First-principles data

| compound | space group | theory | cell volume per atom [Å^3/atom] | expt. |
|---|---|---|---|---|
| MoTcSi | #189 | r2SCAN | 14.0 | - |
| BaHfTe₃ | #62 | r²SCANh | 34.1 | - |
| SrGa₂ | #191 | r2SCAN | 25.7 | - |
| CoAuO₂ | #194 | r²SCAN+U | 11.0 | - |
| Gd₂Cu₂O₅ | #55 | r2SCAN | 11.7 | - |
| PdCrF₅ | #15 | r²SCAN+U | 13.1 | - |
| Ni(ClO₃)₂ | #14 | r²SCAN+U | 13.1 | - |
| SiS₂F₁₂ | #147 | r²SCAN+rVV10 | 13.5 | - |
| Sc₄AsS₃ | #139 | r2SCAN | 18.5 | - |
| Mn₃Nb₆O₁₁ | #164 | r²SCAN+U | 12.3 | - |
| W₄Mo₃Te₆S₈ | #147 | r²SCAN+rVV10 | 22.0 | - |
| CoMn₃N₄ | #221 | r2SCAN | 8.8 | - |
| Ti2V2W3Zn | P4mm | r2SCAN | 15.2 | - |
| ordered Ga₀.₇₅Al₀.₂₅P | #121 | r2SCAN | 20.3 | - |
| FeRuSi2 | Fm-3m | r2SCAN | 11.4 | - |
| BiSbTe₂Se₂ | #8 | r²SCAN+rVV10 | 31.2 | - |
| CuGaSi2P4 | I-4 | HSE06 | 18.5 | - |
| Sn3S4 | C2/m | r²SCAN+rVV10 | 24.2 | - |
| Y₂Si₇O₂ | #166 | PBEsol | 18.2 | - |
| RaFe₂As₂ | #139 | r2SCAN | 22.5 | - |
| Li₃ScTi₄Co₂Ni₃Ge₅ | #5 | r2SCAN | 13.3 | - |
| CaLaNb₂O₃N₃ | #6 | HSE06 | 12.9 | - |
| CaO₂ | #136 | r2SCAN | 12.9 | - |
| (As₂)(As₄S₄) | #115 | HSE06+D3 | 29.7 | - |
| ZrTa₃S₈ | #51 | vdW-DF-cx | 19.3 | - |
| Sc2Al4WO12 | R-3 | r2SCAN | 9.8 | - |
| ε-GaSe | - | HSE06+D3 | 23.6 | volume = 24.14 Å³/atom (diffraction) |
| BeGeN₂ | #112 | r2SCAN | 9.2 | - |
| CdI | R3m | r²SCAN+rVV10 | 37.0 | - |
| HfMo₂O₅ | #63 | r²SCAN+U | 13.6 | - |
| columbite CaNb₂O₆ | - | r2SCAN | 12.6 | volume = 12.41 Å³/atom (diffraction) |
| Mo₆ReIr | #200 | r2SCAN | 15.4 | - |